Simulation summary

vdW-DF3-opt2 run on trigonal SnSSe (space group P3m1) finished: calculated largest energy gap near the Fermi level = 0.290 eV, calculated energy gap between occupied and unoccupied states = 0.290 eV; vs lab value: SnSSe (alloy, P-3m1): band gap 1.59 eV (nanostructure, diffuse reflectance)
PBEsol run on monoclinic InGa6As6Sb (space group Cm), neutral indium on the gallium site (site 1 of 6), 42-atom cell, from the pure elements finished: energy of formation = 0.5 eV
r2SCAN run on orthorhombic Ta2WMn (space group Pmma) finished: lattice constant a = 4.467 Å, b-axis length = 3.139 Å, cell length c = 8.874 Å, density = 16.03 g/cm^3, mean distance to the closest neighbouring atom = 2.659 Å, shortest interatomic distance = 2.608 Å
r2SCAN run on cubic TaCoNiAl (110) surface (space group F-43m), 8.3 Å film finished: D(E) averaged from about 0.2 eV below to about 0.2 eV above EF = 0.777 states/eV per atom
r2SCAN run on tetragonal Ta2Pt9Al (space group P4/mmm) finished: D(E) averaged from about 0.4 eV below to about 0.4 eV above EF = 0.593 states/eV per atom
PET-OMat-S+D3(BJ) (machine-learned potential) run on monoclinic copper sulfate (space group P2_1/m) (remark: not the ground state) finished: average volume per atom = 13 Å3/atom; vs lab value: CuSO4 (Pnma): volume 11.27 Å³/atom (100 K, diffraction)
r2SCAN run on monoclinic FePSe (space group P2_1/c), lead-on-phosphorus substitution, 1 in 12 finished: substitution energy = 2.5 eV
DSH run on tetragonal lithium tetraiodogallate (space group I-4), lead-on-gallium substitution, 1 in 5 finished: calculated largest energy gap near the Fermi level = 2.493 eV, calculated energy gap between occupied and unoccupied states = 1.898 eV, net spin magnetic moment per cell = 1 Bohr magnetons, highest spin magnetic moment among all atomic sites = 0.176 Bohr magnetons
PBEsol run on Mg2Co4AsP3 (space group Amm2) finished: density = 5.773 g/cm^3, mean distance to the closest neighbouring atom = 2.326 Å, lattice constant a = 5.365 Å, b-axis length = 5.325 Å, cell length c = 9.107 Å, avg. distance from P to its 5 NNs = 2.199 Å
PET-OMat-S (machine-learned potential) run on tetragonal BaCuCrAs2 (space group I-4m2), neutral chromium on the copper site, 25-atom cell, from the pure elements finished: energy of formation = 0.5 eV
mTASK run on tetragonal K5AuO2Te (space group P4/mmm), neutral tellurium on the gold site, 36-atom cell finished: net spin magnetic moment per cell = 1 Bohr magnetons, highest spin magnetic moment among all atomic sites = 0.250 Bohr magnetons
r2SCAN+rVV10 run on PtN2O2 (space group R-3m) (remark: doubtful) finished: cell length c = 23.61 Å